compound & symmetry & system & measured & method & remark & calculated min. direct gap [eV] \\
\hline
SnSi7 & R3m & -2% biaxial strain in the (0001) plane & - & LAK & doubtful: the gap is so narrow that the bands may be crossed or inverted & 1.028 \\
GeZnSn$_{2}$O$_{6}$ & R3 & - & - & HSE06@PBE & - & 3.216 \\
cristobalite-type BAsO$_{4}$ & I$\bar{4}$ & -0.75% biaxial strain in the (110) plane & - & HSE06@PBE & - & 6.877 \\
Cd$_{2}$ZnCl$_{6}$ & - & ultrathin sheet, on the lattice of Mg2ZnCl6 & - & HSE06@PBE & - & 5.408 \\
ordered CdI$_{1.5}$Cl$_{0.5}$ & R$\bar{3}$m & +1.6% biaxial strain in the (0001) plane & - & HSE06@PBE & - & 2.720 \\
ordered ZnS$_{0.2}$Se$_{0.6}$Te$_{0.2}$ & Imm2 & - & - & r²SCAN & - & 1.471 \\
ordered Hf$_{0.5}$Zr$_{0.5}$O$_{2}$ & P2$_{1}$ & -0.8% biaxial strain in the (100) plane & - & HSE06@PBE & - & 5.692 \\
antifluorite Mg$_{2}$Pb & - & at 6 GPa & - & HSE06 & - & 1.368 \\
GaLuO3 & R-3 & - & - & HSEsol & - & 5.765 \\
W4S7Se & P3m1 & at 2 GPa & - & HSE06@PBE & - & 1.982 \\
BaTiO$_{3}$ & Pm$\bar{3}$m & on the lattice of PbTiO3 & unstrained BaTiO3 (Pm-3m): band gap 3.41 eV (thermal gap from high-temperature equilibrium conductivity (above 600 C), conductivity minimum vs PO2) & PBE & - & 1.984 \\
h-BN & P6$_{3}$/mmc & +1.6% uniaxial strain along [11-20] & BN (hexagonal (h-BN), P63/mmc): smallest direct gap 6.45 eV (film, doped, 300 K, photocurrent excitation spectroscopy) & HSE06@PBE & - & 4.752 \\
zinc-blende BP & - & - & BP (F-43m): smallest direct gap 4.25 eV (film, photo- and electroreflectance) & PBE0@PBE & - & 4.976 \\
SrGeMoO$_{6}$ & P312 & -1.5% biaxial strain in the (11-20) plane & - & PBE & - & 1.935 \\
ordered PbS$_{0.25}$Se$_{0.25}$Te$_{0.5}$ & R3m & +3% biaxial strain in the (0001) plane & - & rVV10 & doubtful: the gap is so narrow that the bands may be crossed or inverted & 0.367 \\
In$_{2}$Al$_{4}$Sb$_{3}$As$_{3}$ & Cm & - & - & SCAN & - & 0.552 \\
beta-MoSi$_{2}$ & - & - & - & optB88-vdW & doubtful: the gap is so narrow that the bands may be crossed or inverted & 0.478 \\
GaB$_{2}$N$_{2}$P & P3m1 & at 16 GPa & - & PBE & - & 0.909 \\
ScAlO$_{3}$ & C2/m & -0.75% biaxial strain in the (001) plane & - & LDA & - & 3.955 \\
ordered In$_{0.25}$Sc$_{0.25}$Al$_{0.5}$N & P3m1 & - & - & GW (G₀W₀@PBE) & - & 2.624 \\
Li$_{2}$AsBiO$_{6}$ & R3 & - & - & HSE06 & - & 3.201 \\
Sn2GeSi3N8 & Pm & +3.6% biaxial strain in the (001) plane & - & PBEsol & - & 1.811 \\
Sc$_{2}$O$_{3}$ & R3m & - & Sc2O3 (cubic, Ia-3): band gap 6.0 eV & PBEsol & - & 3.571 \\
ordered Rb$_{0.5}$K$_{0.5}$AsF$_{6}$ & P$\bar{1}$ & +1.6% biaxial strain in the (001) plane & - & HSE06@PBE & - & 7.764 \\
ordered Hf$_{0.5}$Zr$_{0.5}$S$_{2}$ & P2/m & +1% biaxial strain in the (100) plane & - & GW (G₀W₀@PBE) & - & 1.767 \\
TiSi$_{3}$O$_{8}$ & C2 & on the lattice of GeSi3O8 & - & HSE06 & - & 6.416 \\
antifluorite Mg$_{2}$Ge & - & - & smallest direct gap 1.64 eV & WC & doubtful: the gap is so narrow that the bands may be crossed or inverted & 0.883 \\
ordered Sc$_{0.5}$Al$_{0.5}$N & R3m & - & - & HSE06 & - & 4.416 \\
CdGa$_{2}$SiO$_{6}$ & P$\bar{3}$m1 & - & - & vdW-DF-cx & - & 0.371 \\
Ba$_{2}$ZrSnO$_{6}$ & P4/mmm & +3% uniaxial strain along [001], other dimensions held & unstrained BaZr0.5Sn0.5O3 (alloy, Pm-3m): band gap 4.2 eV (UV-vis diffuse reflectance at room temperature) & HSE06@PBE & - & 3.893 \\
tetragonal BaO$_{2}$ & - & +0.8% biaxial strain in the (100) plane & - & PBE0@PBE & - & 4.668 \\
KBaPbNbO$_{6}$ & F$\bar{4}$3m & - & - & HSE06@PBE & - & 3.210 \\